Computed values

rev-vdW-DF2 predicts that K2SnBr4 (space group C2/m) (remark: doubtful: it relaxed to a cell whose proportions differ from the given one's by over 8%) has a mean atomic volume of 34.8 Å³ per atom.
DFT-r2SCAN predicts that Ta2WMo2 (space group I4mm) has a mean atomic volume of 16.5 Å³ per atom.
DD-r2SCANH predicts that La2ZnPdO6 (space group R-3) has a theoretical bandgap energy of 3.28 eV.
SevenNet-0 (machine-learned potential) predicts that La2Sr3O6 (space group I4/mmm) has a heat of formation of -2.83 eV per atom.
MS0 gives ZrWNb2 (space group Fm-3m) a mean atomic volume of 17.9 Å³ per atom.
DFT-PBEsol gives Cu3PtHg2 (space group P-3m1) an electronic density of states near the Fermi level (within about 0.2 eV) of 0.324 states/eV per atom, a VRH shear modulus G of 43.46 GPa, a VRH-averaged elastic modulus E of 120.7 GPa, an elastic stiffness c11 of 289.8 GPa, an elastic stiffness c12 of 148.0 GPa and an elastic stiffness c13 of 110.2 GPa.
DFT-r2SCAN predicts that TiAs (space group P6_3/mmc) (+3% uniaxial strain along [11-20]) has an a of 3.651 Å, a lattice parameter c of 11.92 Å, a density of 5.823 g cm⁻³, a mean NN distance of 2.557 Å, a minimum first-shell coordination distance d_min of Ti of 2.531 Å and a distance from titanium to the furthest atom in its first coordination sphere of 2.659 Å. Experiment gives unstrained TiAs (P63/mmc) a = 3.642, c = 12.092 Å (powder XRD).
evGW0@r2SCAN predicts that PI3 (space group P-1) has a theoretical minimum direct energy gap of 3.628 eV.
DFT-PBEsol gives TaNbWC2 (space group P2/m) a mean atomic volume of 12.2 Å³ per atom.
rVV10 predicts that InIBr2 (space group Cm) has a mean atomic volume of 34.8 Å³ per atom.
DFT-r2SCAN predicts that CuO (space group P4_2/mmc) (+3% biaxial strain in the (100) plane) (remark: doubtful) has a lowest optical phonon frequency at Γ (imaginary shown as negative) of 171.2 cm-1.
DFT (LDA) predicts that ordered ZnSe0.5Te0.5 (space group P4/mmm) has an electronic density of states near the Fermi level (within about 0.2 eV) of 0.395 states/eV per atom and a mean Fermi speed of 5.834 10⁵ m/s.
DFT-r2SCAN gives HfAu4 (space group I4/m) (+1% uniaxial strain along [001]) (remark: without LO-TO splitting) a highest Γ-point phonon frequency of 137 cm-1.
DFT-r2SCAN gives InSc2YN4 (space group Pmm2) (-2% biaxial strain in the (010) plane) an elastic strain energy of 13.36 meV per atom and a ⟨σ∥⟩ (tension positive) of -8.682 GPa.
DFT-HSE06 gives MgAg2GeSSe3 (space group Cm) a theoretical bandgap energy of 1.32 eV.
GFN1-xTB (tight binding) predicts that ordered In0.25Ga0.625Al0.125P (space group P3m1) has an elastic stiffness c44 of 27.71 GPa, a Poisson's ratio νH in the Hill approximation of 0.290, a hardness (Vickers, empirical estimate) of 5.220 GPa, a polycrystalline longitudinal sound velocity of 5.519 km/s, an aggregate shear-wave velocity VS of 3.002 km/s and an elastic Debye temperature θD of 350.2 K.